DFT results

Formula  Space group  System  Functional  Remark  Highest zone-center phonon [cm⁻¹]  expt.
Au2Ag2In  P3m1  -  PET-OMat-S (machine-learned potential)  without LO-TO splitting  154  -
intermetallic Fe2PtPd  #25  -  EAM (force field)  without LO-TO splitting  259  -
HLiO  #129  [100] axis strained uniaxially by +1.5%  PBE+D3(BJ)  without LO-TO splitting  3779  unstrained HLiO (P4/nmm): highest zone-centre phonon 3678 cm⁻¹ (powder, infrared absorption)
Heusler FeCo2In  Fm-3m  at 9 GPa  PET-OMat-S (machine-learned potential)  without LO-TO splitting  255  -
zinc-blende FeN  -  +1.5% biaxial strain in (001), no Poisson relaxation  r²SCAN  without LO-TO splitting  631  -
ZnTe (zinc telluride)  -  -  r²SCAN  without LO-TO splitting  177  highest zone-centre phonon 177 cm⁻¹ (zinc blende, single crystal, 300 K, off-resonance Raman)
marcasite-type As2Ru  -  pressurized to 8 GPa  GGA-PBE  without LO-TO splitting  312  -
InGaP2 (indium gallium phosphide)  #156  +1.6% biaxial strain in (0001), no Poisson relaxation  PBE+D3  without LO-TO splitting  339  unstrained InGaP2 (alloy, F-43m): highest zone-centre phonon 372 cm⁻¹ (infrared transmission)
GaAs (gallium arsenide)  -  -  GGA-PBE  without LO-TO splitting  257  highest zone-centre phonon 269 cm⁻¹ (far-infrared ellipsometry)
BInNSb  #156  -  MACE-MPA-0 (machine-learned potential)  without LO-TO splitting  633  -
GaInSSe  #187  -0.75% (0001) biaxial strain  PBE+D3(BJ)  without LO-TO splitting  321  -
alpha-CsPbI3  Pm-3m  -  PET-MAD-S 1.6+D3(BJ) (machine-learned potential)  without LO-TO splitting  88  -
ZnO (zinc oxide)  -  -2.4% (0001) biaxial strain  Tersoff (force field)  without LO-TO splitting  674  ZnO (P63mc): highest zone-centre phonon 552 cm⁻¹ (the silent B1 mode, at 10 K, by inelastic neutron scattering, on a single crystal)
FeO6Sr2Te  #225  -  PET-OMat-S (machine-learned potential)  without LO-TO splitting  726  FeO6Sr2Te (C2/m): highest zone-centre phonon 745 cm⁻¹ (powder, Raman)
AsBiO4  #65  -  MACE-MPA-0 (machine-learned potential)  without LO-TO splitting  690  -
ScIn2GaO6  P-6m2  -  MACE-MPA-0 (machine-learned potential)  without LO-TO splitting  603  -
Mg3ZnS4 (magnesium zinc sulfide)  #221  -  r²SCAN  without LO-TO splitting  316  -
SnCdSSe  R3m  -  GGA-PBEsol  without LO-TO splitting  193  -
SbScTe3  #156  -  PET-OMAD-S+D3(BJ) (machine-learned potential)  without LO-TO splitting  293  -
AsAu3ClCs  #156  -  PET-MAD-S 1.6+D3(BJ) (machine-learned potential)  doubtful: it relaxed to a cell whose proportions differ from the given one's by over 8%; without LO-TO splitting  262  -
Ba2SrPbO  P4/mmm  -  GGA-PBE  without LO-TO splitting  189  -
HfZrSnO6 (hafnium zirconium tin oxide)  #156  -  SevenNet-0 (machine-learned potential)  without LO-TO splitting  563  -
wurtzite AlSb  P63mc  -  GGA-PBE  without LO-TO splitting  311  AlSb (F-43m): highest zone-centre phonon 319 cm⁻¹ (infrared reststrahlen reflectivity)
Li2TiF6 (lithium titanium fluoride)  #136  -  r²SCAN  without LO-TO splitting  710  -
As4CZr4  #139  -  PET-OMAD-S (machine-learned potential)  without LO-TO splitting  330  -
Cd4SeTe3  #215  -  GGA-PBE  without LO-TO splitting  153  -
rock-salt LaP  -  +3% (001) biaxial strain  GGA-PBEsol  without LO-TO splitting  199  -
GeSb2S4  I-4m2  -  PET-MAD-S 1.6 (machine-learned potential)  without LO-TO splitting  228  -
intermetallic Mo2Ru5Co  #38  -  MACE-MPA-0 (machine-learned potential)  without LO-TO splitting  190  -
Sc2GaAlO6 (scandium gallium aluminum oxide)  #146  -  MACE-MPA-0 (machine-learned potential)  without LO-TO splitting  655  -
half-Heusler YNiBi  F-43m  -1.5% biaxial strain in the (001) plane  GGA-PBEsol  without LO-TO splitting  195  -
trigonal Te  -  -  r²SCAN  without LO-TO splitting  142  highest zone-centre phonon 141 cm⁻¹ (Raman at room temperature)